First-principles data

compound & symmetry & system & method & remark & result & measured \\
\hline
Ca$_{3}$Cu$_{2}$Mn$_{2}$As$_{4}$ & P-3m1 & neutral As vacancy defect (4-fold site), 33-atom supercell & DFT (LDA) & - & near-Fermi-level density of states (DOS, window half-width ≈ 0.4 eV) 0.357 states/eV per atom; DOS spin polarization near E$_{F}$ 0.26 %; total magnetic moment per cell 0.244 Bohr magnetons; maximum atom-resolved spin moment 4.327 Bohr magnetons & - \\
orthorhombic SiP2 & Pnma & O substituting for P (site 1 of 4), 1 in 32 & HSE06+D3(BJ) & - & computed largest spacing between adjacent energy levels near the Fermi level 1.160 eV; computed HOMO-LUMO gap 0.000 eV & undoped SiP2 (Pnma): optical gap 2.06 eV (5.5 K, A-exciton photoluminescence) \\
PbGe$_{3}$Sn$_{8}$S$_{8}$Te$_{2}$Se$_{2}$ & Cm & - & DFT-PBEsol & doubtful: the cell and its end members may not have kept one structure & enthalpy of mixing ΔH$_{mix}$ from the Cm end members Pb$_{2}$Sn$_{4}$S$_{4}$TeSe and Ge$_{2}$Sn$_{4}$S$_{4}$TeSe -0.577 meV atom⁻¹ & - \\
ordered CaY$_{2}$Hf$_{0.5}$Ti$_{0.5}$P$_{4}$ & C2/m & - & DFT-r2SCAN & - & calculated density 4.411 g/cm^3; mean nearest-neighbour distance 2.710 Å; unit-cell edge length a 13.49 Å; b lattice parameter 7.839 Å; lattice parameter c 7.895 Å; conventional unit cell angle β 124.9 degrees & - \\
SrLaCu$_{2}$Sb$_{2}$ & P-3m1 & (11-20) face, 6.6 Å slab & SG4 & - & work function φ 3.24 eV & - \\
MgGa$_{2}$SnAs$_{4}$ & I-42m & Ge-on-Ga substitution, substitution level 1/8 & DFT-r2SCAN & - & unit-cell edge length a 5.877 Å; lattice parameter c 11.74 Å; average of the 4 shortest interatomic distances from the doping site 2.527 Å; lattice volume change on a per-atom basis 0.903 % & - \\
Zr2SnPtSe8 & P3m1 & - & HISS+SOC & - & computed largest spacing between adjacent energy levels near the Fermi level 0.653 eV; computed HOMO-LUMO gap 0.653 eV & - \\
Ta$_{2}$WGe$_{6}$ & C222 & (001) face, 13.4 Å slab & DFT-r2SCAN & - & mean nearest-neighbour distance 2.565 Å; slab thickness d between the centres of the outermost atoms 11.60 Å; minimum atomic pair distance r$_{min}$ 2.523 Å & - \\